Computed values

Compound, Symmetry, Case, Theory, Bulk modulus B0 [GPa], experiment
orthorhombic Ta2NbCN2, Ama2, -, DFT (PBEsol), 304, -
Hf2O, P-3m1, -, DFT (PBEsol), 193, -
monoclinic AgBS2, C2/c, -, rVV10, 35, -
orthorhombic Ca6Mg3AgAu2, Cmmm, -, r2SCAN meta-GGA, 33, -
rhombohedral In5N2PAs2, R3m, -, PET-OMAD-S (machine-learned potential), 72, -
SnSi3CGe3, Pmm2, -, PET-MAD-S 1.6 (machine-learned potential), 88, -
orthorhombic In4As3Bi, Amm2, -, r2SCAN meta-GGA, 50, -
cubic VMo, Pm-3m, -, BEEF-vdW, 222, -
cubic NbRhSi, F-43m, -, PET-OMAD-S (machine-learned potential), 184, -
tetragonal La2Mn2O3S2, I4/mmm, -, DFT (PBEsol), 84, -
trigonal GaAl2PSb2, P3m1, -, PET-OMAD-S (machine-learned potential), 56, -
Rb2SrSn2Se4, C2/m, -, DFT (PBEsol), 22, -
trigonal Mg2Ti4CN, P-3m1, -, DFT (PBEsol), 107, -
tetragonal RbCsMgBr4, I4mm, -, PET-OMat-S (machine-learned potential), 14, -
cubic NaLiS, F-43m, -, PET-MAD-S 1.6+D3(BJ) (machine-learned potential), 37, -
BaPdO3, P63mc, -, MACE-MPA-0 (machine-learned potential), 62, -
TaB2, P63/mmc, -, PET-OMat-S (machine-learned potential), 266, "TaB2 (AlB2-type hexagonal, P6/mmm): bulk modulus = 336.3 GPa (powder, equation of state from high-pressure X-ray diffraction)"
orthorhombic lead(II) bromide, -, pressure: 2 GPa, DFT (PBEsol), 38, -
SnSi7, Cmm2, -, r2SCAN meta-GGA, 80, -
orthorhombic SnGeSSe, Pmn21, -, rVV10, 29, -
MgCdZn2Se4, Amm2, -, DFT (PBEsol), 57, -
tetragonal AlNb2GaSb2, P-4m2, -, DFT (PBEsol), 128, -
RbKPdH2, I4mm, -, PET-OMAD-S (machine-learned potential), 16, -
monoclinic CaPN, P21/m, -, DFT (PBEsol), 77, -
orthorhombic TaNbFe, Imma, -, MACE-MPA-0 (machine-learned potential), 196, -
monoclinic Zr2CoNi, P21/m, -, DFT (PBEsol), 154, -
orthorhombic RbHg2InSe4, I222, -, PET-MAD-S 1.6+D3(BJ) (machine-learned potential), 21, -
cubic TiPd7, Fm-3m, -, DFT (PBEsol), 205, -
triclinic AuN2Te, P-1, -, rVV10, 11, -
triclinic AlIn3S2Se4, P1, -, DFT (PBEsol), 24, -
EuGe2-type barium disilicide, -, -, DFT (PBEsol), 58, "BaSi2 (Pnma): bulk modulus = 27.94 GPa (powder, high-pressure X-ray diffraction)"
tetragonal Ag2ZnTiS4, I-4, -, SevenNet-0 (machine-learned potential), 50, -